Calculated properties

Formula	Symmetry	System	Theory	Remark	Result	measured
HfTiNbN3 (11-20)	P3m1, #156	6.2 Å thick film	r²SCAN	-	average nearest-neighbour interatomic distance 2.044 Å; slab thickness between the outermost nuclei 4.758 Å; minimum distance between any two atoms 1.950 Å	-
CsK3Mg2Pb2	Pm	Tl substituting for Pb (7-fold site), 12.5% Tl	PBEsol	-	mean density of states in a window of roughly ±0.4 eV centred on E_F 0.438 states/eV per atom	-
Sr2IrPdO6	P-1, #2	-	vdW-DF-cx	-	mean density of states in a window of roughly ±0.4 eV centred on E_F 0.456 states/eV per atom; spin polarisation near the Fermi level -11.45 %; largest local magnetic moment (spin contribution) 1.097 μB	-
CdIn2SiAs4	I-42m, #121	-	HSE06	-	Hill shear modulus 32.83 GPa; E_Hill 83.36 GPa; C11 91.22 GPa; C12 43.24 GPa; C13 46.93 GPa; C33 85.78 GPa	-
LaYPd6	P4/mmm, #123	neutral Y_Pd (next to 8 Pd and 4 Y), 32-atom supercell, referenced to the pure elements	PBEsol	doubtful	formation energy E_f 0.44 eV	-
Ti5Cu2Ni	I4/mmm, #139	-	PBEsol	doubtful: the average over energy may be far from the value at the Fermi level itself, and can even change the other way	mean density of states in a window of roughly ±0.4 eV centred on E_F 1.504 states/eV per atom	-
CoSeBr	Pmmn, #59	neutral Co_Se, 24-atom host supercell	r2SCAN+rVV10	-	mean density of states in a window of roughly ±0.4 eV centred on E_F 0.377 states/eV per atom; spin polarisation near the Fermi level -7.52 %; total spin magnetic moment of the cell 7.164 μB; largest local magnetic moment (spin contribution) 2.285 μB	-
K4PtP2	R-3m, #166	neutral Pt_P, 28-atom supercell, referenced to the pure elements	r2SCAN+SOC	-	formation energy E_f 1.95 eV	-
FeCo2Ni2	R3m	-	PBEsol	-	minimum optical phonon frequency ω_min at the Γ point (imaginary modes negative) 75.75 1/cm	-
SrZn2Ge2 (1 0 0)	P4/nmm, #129	4.3 Å thick film	r²SCAN	-	theoretical energy band gap 0.00 eV	bulk SrZn2Ge2 (I4/mmm): band gap = 0 eV (metallic, no gap)
ordered Ta0.125Nb0.875As0.25P0.75	Cm, #8	neutral V_Nb (site 2 of 7), 32-atom host supercell	HISS	-	mean density of states in a window of roughly ±0.4 eV centred on E_F 0.290 states/eV per atom	-
TaRu3Si2	P4/mmm	(110) surface, 8.2 Å film	r²SCAN	-	mean density of states in a window of roughly ±0.2 eV centred on E_F 0.488 states/eV per atom	-
MgScSe2	P-3m1, #164	N_Se (next to 3 Mg and 3 Sc), substitution level 1/18	r²SCAN	-	a-axis length 3.837 Å; length of lattice vector c 18.75 Å; mean dopant–neighbour distance over the 6 closest atoms 2.307 Å; per-atom volume change ΔV/V_0 -2.544 %	-
HfTa2Cr8Al	P3m1, #156	neutral V_Ta (next to 3 Al, 12 Cr and 1 Ta), 36-atom supercell, referenced to the pure elements	LAK	doubtful: it includes the strain energy of another functional's geometry	formation energy E_f 5.45 eV	-
ordered HfGa0.5Al1.5	R-3m, #166	neutral Al_Ga, 24-atom supercell, referenced to the pure elements	HSE06	doubtful: it includes the strain energy of another functional's geometry	formation energy E_f 0.03 eV	-
Sr4Ir2O9	P-3m1, #164	-	PBEsol	-	cell volume per atom 14.4 A^3/atom	-
ordered SrSe0.25Te0.75	Cmmm, #65	-	PET-OMAD-S (machine-learned potential)	-	heat of formation -1.81 eV/atom	-
ZrTeS4	-	Sb substituting for S (next to 2 Te and 1 Zr) in a sheet, 1 in 48	LDA	doubtful: the cells may differ in a second way, such as a distortion that only some of them made, so their differences needn't come from the stated change	IP 6.24 eV	-
RaCd2P2	I4/mmm, #139	-	PBEsol	-	bulk elastic modulus 52 GPa	-
CaCuAs	P31m, #157	neutral V_As (next to 6 Ca and 3 Cu), 27-atom host supercell	HSE06	-	theoretical largest E_g near the Fermi energy 0.735 eV; theoretical ε(lowest unoccupied) − ε(highest occupied) 0.000 eV	-
GaP (0001)	R-3m, #166	6.4 Å thick film	r²SCAN	-	CBM depth below vacuum 2.85 eV	GaP (F-43m): electron affinity = 3.8 eV
YScAlInN4	P2/m, #10	neutral V_Sc, 32-atom host supercell	r²SCAN	-	total spin magnetic moment of the cell 3 μB; largest local magnetic moment (spin contribution) 0.315 μB	-
PtCu3	Fmmm, #69	-	PBEsol	-	cell volume per atom 12.4 A^3/atom	-
SnN2	Pa-3	neutral N vacancy, 24-atom cell	PBEsol	-	theoretical ε(lowest unoccupied) − ε(highest occupied) 0.000 eV	-